Measurements on RhAl (Pm-3m) find a formation enthalpy of -212.7 kJ/mol (powder, direct synthesis calorimetry).
Task: estimate the RPA@PBEsol result for B2 RhAl (Pm-3m) (remark: doubtful: it includes the strain energy of another functional's geometry).
Answer: E$_f$ -1.11 eV/atom

Task: estimate the GGA-PBEsol result for LuHfZr$_2$ (Cmmm) (remark: without LO-TO splitting).
Answer: maximum zone-center phonon frequency (no LO-TO splitting) 142 cm-1

Q: What does rVV10 give for Hf$_2$ZrSnSe$_2$S$_6$ (Cm)?
A: The density of states within about 0.4 eV of the Fermi energy is 0.204 states/eV per atom, the G$_{Hill}$ is 19.60 GPa, the E$_{VRH}$ is 49.78 GPa, the highest Gamma-point phonon wavenumber of the calculated cell is 306.9 cm-1, the ΔE$_{mix}$ vs. C2/m Hf$_2$ZrSnSe$_8$ and C2/m Hf$_2$ZrSnS$_8$ is 2.278 meV atom⁻¹ and the Poisson's ratio ν$_H$ in the Hill approximation is 0.270.

Task: estimate the HSE06 hybrid DFT result for Pb$_6$CdSTe$_6$ (R3m) (under biaxial strain of -1.5% in the (0001) plane).
Answer: calculated direct gap E$_g$,dir 1.062 eV, E$_{strained}$ − E$_{unstrained}$ 3.121 meV atom⁻¹ and average in-plane stress (σ$_{xx}$ + σ$_{yy}$)/2 (tensile > 0) -1.049 GPa

Task: estimate the OFR2 result for Hf$_3$Sb (Pm-3n).
Answer: density of states within about 0.2 eV of the Fermi energy 1.152 states/eV per atom

Task: estimate the rev-vdW-DF2 result for Au3VTe4 (P-43m).
Answer: lowest optical-branch frequency at the BZ center (negative for an imaginary mode) 36.65 cm-1

Q: What does LDA+SOC give for TiAg (Pmma)?
A: The net magnetization is 0.24 Bohr magnetons per atom.

Task: estimate the DFT-LDA result for ZnHgSe$_2$ (Cm) (remark: without LO-TO splitting).
Answer: maximum zone-center phonon frequency (no LO-TO splitting) 220 cm-1

Q: What does optB88-vdW give for Mg$_2$HgZnTe$_4$ (P-4m2)?
A: The hole effective mass m$_h$* harmonically averaged over directions is 0.271 mₑ.

Task: estimate the rVV10 result for Ge6SSeTe4 (P3m1).
Answer: lowest optical-branch frequency at the BZ center (negative for an imaginary mode) 28.20 cm-1

Task: estimate the HSE06 hybrid DFT result for Rb2BaPtO4 (I-4m2) (on the lattice of K2BaPtO4).
Answer: lowest optical-branch frequency at the BZ center (negative for an imaginary mode) 32.19 cm-1

Task: estimate the DFT-LDA result for Ba2SCl2 (P-3m1).
Answer: G$_{Hill}$ 16.55 GPa, E$_{VRH}$ 43.84 GPa, elastic constant C$_{11}$ 64.19 GPa, elastic constant C$_{12}$ 36.15 GPa and elastic constant C$_{13}$ 33.30 GPa

Task: estimate the HSE06 hybrid DFT result for NaLi$_2$P (R3m).
Answer: calculated direct gap E$_g$,dir 1.220 eV

Q: What does RPA@r2SCAN give for WPtRh (I4mm)?
A: The E$_f$ is -0.24 eV/atom.

Task: estimate the HSE06 hybrid DFT result for Pd$_3$PtAl$_8$ (Pm-3m) (remark: doubtful: it includes the strain energy of another functional's geometry).
Answer: E$_f$ -0.79 eV/atom

Task: estimate the HSE06 hybrid DFT result for PtAg$_3$ (Pm-3m) (+2% [111] uniaxial strain) (remark: doubtful: differences from other cells or methods may come from unequal k-meshes, smearings or other settings).
Answer: lowest optical-branch frequency at the BZ center (negative for an imaginary mode) 105.6 cm-1

Q: What does DFT-LDA give for La$_2$Al$_2$Se$_3$S (Pm) (remark: doubtful: it includes the strain energy of another functional's geometry)?
A: The ΔE$_{mix}$ vs. P21/m LaAlSe$_2$ and P21/m LaAlS$_2$ is 11.43 meV atom⁻¹.

Task: estimate the r2SCAN meta-GGA result for Zr$_8$FeNi$_3$ (P422).
Answer: E$_f$ -0.22 eV/atom

Task: estimate the r2SCAN meta-GGA result for GeCSi6 (Pm).
Answer: crystal density 2.976 g/cm3, average nearest-neighbor distance 2.152 angstrom, lattice parameter along the a axis 6.069 angstrom, b 3.639 angstrom, lattice constant c 6.396 angstrom and β (conventional cell) 90.46 degrees

Task: estimate the GGA-PBEsol result for CsRbLiInH$_6$ (P3m1) (under biaxial strain of +1.6% in the (0001) plane).
Answer: lowest optical-branch frequency at the BZ center (negative for an imaginary mode) 42.39 cm-1, average high-frequency dielectric constant 3.705, static refractive index n(0) averaged over directions 1.925 and optical anisotropy Δn (n$_e$ − n$_o$) 0.077

Q: What does SCAN+rVV10 give for Ru3Zn (P-6m2)?
A: The calculated E$_g$ is 0.00 eV.

Q: What does r2SCAN meta-GGA give for Sn$_4$S$_7$Te (R3m)?
A: The E$_f$ is -0.45 eV/atom.

Q: What does GW (G₀W₀@r2SCAN) give for Al$_7$P$_3$As$_3$Sb (R3m)?
A: The calculated E$_g$ is 1.02 eV.

Task: estimate the HSE06 hybrid DFT result for AgGaSeTe (Cc) (at 3 GPa).
Answer: mean atomic volume 26.4 Å³ per atom

Q: What does PBEsol+D3(BJ)-ATM give for CdBe$_3$S$_3$Se (Pmm2)?
A: The hole effective mass m$_h$* harmonically averaged over directions is 0.480 mₑ, the G$_{Hill}$ is 43.16 GPa, the E$_{VRH}$ is 111.0 GPa, the Poisson's ratio ν$_H$ in the Hill approximation is 0.286 and the polycrystalline longitudinal sound velocity is 6.064 km s⁻¹.

Q: What does r2SCAN meta-GGA give for T′-La$_4$Ni$_3$O$_8$?
A: The lowest optical-branch frequency at the BZ center (negative for an imaginary mode) is 49.07 cm-1.

Task: estimate the MACE-MPA-0 (machine-learned potential) result for Ga$_3$AlPAs$_3$ (R3m) (at a pressure of 6 GPa) (remark: without LO-TO splitting).
Answer: maximum zone-center phonon frequency (no LO-TO splitting) 372 cm-1

Q: What does PBEsol on HSE06 bands with spin–orbit coupling give for GaAlAsSb (Pmm2) (under biaxial strain of -2.4% in the (001) plane)?
A: The isotropically averaged electron mobility μ$_e$ at 300 K is 2173 cm²/Vs, the electron mobility μ$_n$ (avg. in strained plane, T = 300 K) is 1914 cm²/Vs, the μ$_e$,⊥(300 K) along the strain-plane normal is 2690 cm²/Vs, the hole mobility at 300 K averaged over x, y and z is 1150 cm²/Vs, the average hole mobility in the strained plane at 300 K is 1321 cm²/Vs and the μ$_p$ normal to the strained plane at 300 K is 808.6 cm²/Vs.

Q: What does GGA-PBEsol give for SiGe (Iba2)?
A: The density of states within about 0.4 eV of the Fermi energy is 0.205 states/eV per atom, the highest Gamma-point phonon wavenumber of the calculated cell is 423.3 cm-1 and the mixing enthalpy (reference states: Si and Ge, both in space group Ia-3) is 18.92 meV atom⁻¹.

Q: What does r2SCAN meta-GGA give for Ca2SeH2 (I4/mmm)?
A: The calculated E$_g$ is 2.45 eV.

Task: estimate the HSE06 hybrid DFT result for CaZr$_2$TeO$_8$ (Cmmm) (under biaxial strain of -3% in the (001) plane).
Answer: longest Te bond length in the first coordination shell 1.921 angstrom and strain perpendicular to the (001) plane 2.155 %

Task: estimate the WC result for Y$_3$IrZn$_2$Al$_3$ (P-62m).
Answer: density of states within about 0.2 eV of the Fermi energy 0.916 states/eV per atom